According to LDA, 3R-moly disulfide (shear strain of +1.5% between the [0001] and [11-20] directions) (remark: without LO-TO splitting) has a highest zone-center phonon of 470 cm-1. As measured, unstrained MoS2 (P63/mmc) has a highest zone-centre phonon of 470 cm⁻¹ (300 K, infrared reflectivity). At the MACE-MPA-0+D3(BJ) (machine-learned potential) level, ordered GaTe0.5Se0.5 [P-6m2, no. 187] (at 4 GPa) (remark: without LO-TO splitting) shows a highest zone-center phonon of 298 cm-1. According to PET-OMat-S (machine-learned potential), La2NiZnSb4 [P-4m2, no. 115] (remark: without LO-TO splitting) has a highest zone-center phonon of 175 cm-1. According to MACE-MPA-0 (machine-learned potential), La2YSc3O9 [P3m1, no. 156] (remark: without LO-TO splitting) has a highest zone-center phonon of 607 cm-1. According to PBE+D3(BJ), ordered In0.5Ga0.5S [R3m, no. 160] ((0001)-plane biaxial strain: +2%, cell clamped out of plane) (remark: without LO-TO splitting) has a highest zone-center phonon of 310 cm-1. At the MACE-MPA-0 (machine-learned potential) level, ordered MgTe0.25Se0.75 [P-43m, no. 215] (remark: without LO-TO splitting) shows a highest zone-center phonon of 279 cm-1. At the PET-OMAD-S (machine-learned potential) level, Ga3B2P3Sb2 [R3m, no. 160] (remark: without LO-TO splitting) shows a highest zone-center phonon of 688 cm-1. According to PBE, RbKCl2 [P4/mmm] (-2.4% uniaxial strain along [001], other dimensions held) (remark: without LO-TO splitting) has a highest zone-center phonon of 177 cm-1.